{"compound": "ice VIII (H2O)", "space_group": "I41/amd", "system": "+1% biaxial strain in the (001) plane", "method": "CHGNet 0.3.0+D3(BJ) (machine-learned potential)", "mean atomic volume [Å^3/atom]": 6, "measured": "unstrained H2O (I41/amd): volume = 6.20 Å³/atom (diffraction)"}
{"compound": "BaMg2Pb", "space_group": "P4/mmm, no. 123", "method": "WC", "electronic DOS in a window of about ±0.2 eV centered on the Fermi energy [states/eV per atom]": 0.678, "mean magnitude of the group velocity on the Fermi surface [10⁵ m/s]": 4.960}
{"compound": "zinc-blende GaP", "space_group": "F-43m", "method": "DFT-PBEsol", "G_VRH [GPa]": 53.22, "VRH Young's modulus [GPa]": 132.0, "c11 [GPa]": 134.4, "c12 [GPa]": 59.59, "c44 [GPa]": 67.39, "measured": "shear modulus = 55.3 GPa (isotropic average of measured elastic constants), Young's modulus = 140 GPa, C11 = 141.2 GPa (zincblende, single crystal, 300 K, n-type, 1-8e16 cm-3), C12 = 62.53 GPa (zincblende, single crystal, 300 K, n-type, 1-8e16 cm-3), C44 = 70.33 GPa (single crystal, 300 K)"}
{"compound": "NaAg2", "space_group": "Fd-3m", "system": "at 2.5 GPa", "method": "DFT-PBE", "remark": "doubtful", "min. optical phonon freq. at Γ (imag. as negative) [cm^-1]": 55.97}
{"compound": "Na2HgGeO4", "space_group": "Pmm2, no. 25", "method": "PBE0", "calculated energy band gap [eV]": 1.7}
{"compound": "CdAuAlSe4", "space_group": "R3m, no. 160", "method": "DFT-PBE", "electronic DOS in a window of about ±0.2 eV centered on the Fermi energy [states/eV per atom]": 0.391}
{"compound": "NaNCO", "space_group": "R3m, no. 160", "method": "PBE0", "calculated energy band gap [eV]": 6.6}
{"compound": "TbYNi4", "space_group": "F-43m, no. 216", "system": "(001) biaxial strain, ε = +2%", "method": "DFT-PBEsol", "total magnetic moment per atom [μB per atom]": 1.0}